- YAl3O6 in C2/c: DD-RSH-CAM with spin-orbit coupling calculated bandgap energy 8.0 eV
- monoclinic K₁₀MgSc₈GeS₂₀(130) surface in P2/m, monoclinic: r2SCAN surface formation energy 0.5 J/m²
- orthorhombic Ba₂SnO₃ in Pnma, orthorhombic: r2SCAN E_form -2.5 eV atom⁻¹
- tetragonal Cr₂Nb₈O₇(100) surface in I4/mmm, tetragonal, treated as non-magnetic: r2SCAN workfunction 3.6 eV
- Pt2Al3Si in Cmc21: r2SCAN compression modulus 155 GPa
- NASICON-type Na₄Zr₂Ge₃O₁₂: HSE06 calculated bandgap energy 5.6 eV
- tetragonal CrHfO₅ in P4/n, tetragonal: r2SCAN+rVV10 net spin moment 0.0 Bohr magnetons per atom
- orthorhombic Fe₂OsAl in Imma, orthorhombic: r2SCAN rigidity modulus 99 GPa, elastic modulus 256 GPa
- monoclinic ScBO₃(100) surface in P2₁, monoclinic: r2SCAN surface formation energy 0.3 J/m²
- orthorhombic CaNi₅N₄ in Pmm2, orthorhombic: r2SCAN net spin moment 0.1 Bohr magnetons per atom
- cubic Li₆SbOF in F4̄3m, cubic: r2SCAN+rVV10 E_form -1.5 eV atom⁻¹
- orthorhombic BaLa₅Ga₃ in Pnma, orthorhombic: r2SCAN V/N 33 A^3/atom
- tetragonal Nd₂Cu₄PdO₈ in P4/mmm, tetragonal: HSE06 (remark: 4f levels left out) calculated direct band gap 1.43 eV
- LiF: the RPA on the volume (on r2SCAN's orbitals) RPA equilibrium volume 7.92 A^3/atom; vs measured: volume 8.17 Å³/atom (diffraction)
- (CH4ON2)2(As4O6) in P-4m2: HSE06+D3 V/N 19 A^3/atom
- LaVAs2 in P4/nmm: r2SCAN E_form -1.1 eV atom⁻¹
- triclinic Al₂NbVTe₆ in P1, triclinic: r2SCAN+rVV10 V/N 29 A^3/atom
- orthorhombic AuScO in Pbam, orthorhombic: r2SCAN+rVV10 calculated density 9.62 g/cc, decomposition energy (negative if stable) 94 meV/atom, cohesive energy per atom 6.01 eV atom⁻¹, electronic DOS g(E_F) 0.15 per eV per atom
- CoAgSnGe2 in Pmmn, no spin: r2SCAN calculated density 8.13 g/cc, cohesive energy per atom 3.67 eV atom⁻¹, electronic DOS g(E_F) 0.397 per eV per atom
- tetragonal Li₅GaS₄(100) surface in P4̄2m, tetragonal, different surface termination: r2SCAN (remark: may be polar) surface formation energy 1.6 J/m²
- Bi2Mg8Te5 in I-4m2: AMSET (on r2SCAN's bands) electron mobility μ_n in the solar cell 344.7 cm2/V·s, hole mobility in the cell 98.9 cm2/V·s
- Sr2NiGa5Si in Pmmn: r2SCAN calculated density 5.64 g/cc, decomposition energy (negative if stable) 40 meV/atom, cohesive energy per atom 3.51 eV atom⁻¹, electronic DOS g(E_F) 0.34 per eV per atom
- monoclinic SrSiF₆·2H₂O in C2/m, monoclinic: r2SCAN calculated density 3.13 g/cc, decomposition energy (negative if stable) 38 meV/atom, cohesive energy per atom 4.48 eV atom⁻¹; vs measured: SrSiF6(H2O)2 (P21/c): density 2.99 g/cm³ (291 K)
- orthorhombic Co₂PtCu₂ in Cmmm, orthorhombic: r2SCAN spontaneous volume magnetostriction ω_s relative to the non-magnetic state 3.20 %, magnetic deformation parameter (Σ_M) 0.63 %